Computed values

| Formula | Space group | Case | Method | Volume per atom [Å^3/atom] | experiment |
|---|---|---|---|---|---|
| kotulskite (palladium monotelluride) | P6₃/mmc | - | AM05 | 21.0 | volume = 21.17 Å³/atom (diffraction) |
| SrGe4O9 | C2 | - | PBEsol | 12.5 | SrGe4O9 (P321): volume = 12.60 Å³/atom (293 K, diffraction) |
| SnPb₄STe₄ | R3̄m | - | PBEsol | 31.3 | - |
| AuIr₂Cr₃Zr₆ | Cmmm | - | r2SCAN+rVV10 | 17.8 | - |
| ordered Cs₀.₅Rb₀.₅PbBr₃ | Pmn2₁ | - | MACE-MPA-0 (machine-learned potential) | 39.6 | - |
| Heusler AlCu₂Sc | - | - | r2SCAN | 14.6 | - |
| cubic cadmium selenide | F4̄3m | +2.4% (110) biaxial strain | PBEsol+D3(BJ) | 27.8 | unstrained CdSe (P63mc): volume = 28.05 Å³/atom (diffraction) |
| PbSbO₂Br | P2₁/m | - | AM05 | 22.4 | - |
| Zn₂MgS₂Se | P3m1 | +1% (0001) biaxial strain | PET-OMat-S (machine-learned potential) | 22.6 | - |
| BiSbIn₂O₆ | Pmn2₁ | - | r2SCAN | 13.6 | - |
| zinc-blende BeS | F-43m | +2% uniaxial strain along [001] | PET-OMat-S (machine-learned potential) | 14.6 | - |
| ZnCdMg₄O₆ | P3̄m1 | ε_[0001] = -2.4%, uniaxial | PBEsol | 9.9 | - |
| GaBNP | P3m1 | at a pressure of 6 GPa | r2SCAN+D3(BJ) | 11.5 | - |
| Zn₂SiSeS₃ | P1 | - | HSE06 | 21.2 | - |
| ordered AlP₀.₅Sb₀.₅ | R3m | - | r2SCAN+rVV10 | 24.6 | - |
| Bi₂BaS₄ | Cmcm | - | PET-OMat-S (machine-learned potential) | 28.1 | - |
| ordered Hf₁.₅Ti₀.₅Rh | P4mm | -0.75% (001) biaxial strain | HSE06 | 17.7 | - |
| ordered LiIn₀.₅Ga₀.₅Se₂ | I4̄ | - | PBEsol | 24.4 | - |
| LaCo2PbSi | I4mm | - | r2SCAN | 18.9 | - |
| MgCaS₂ | P4/mmm | +1.2% (001) biaxial strain | r2SCAN+D4 | 20.8 | - |
| GaAl₂Pt₉ | P3̄m1 | - | PBEsol | 14.6 | - |
| Al₃Rh₂Ti | P4/mmm | -0.75% (001) biaxial strain | HISS | 13.9 | - |
| ordered Ba₀.₅Ca₀.₅AgAs₀.₅P₀.₅ | C2/m | - | PBEsol | 23.2 | - |
| ZnTi₂Ge₃ | Amm2 | +2% (100) biaxial strain | PBEsol | 15.7 | - |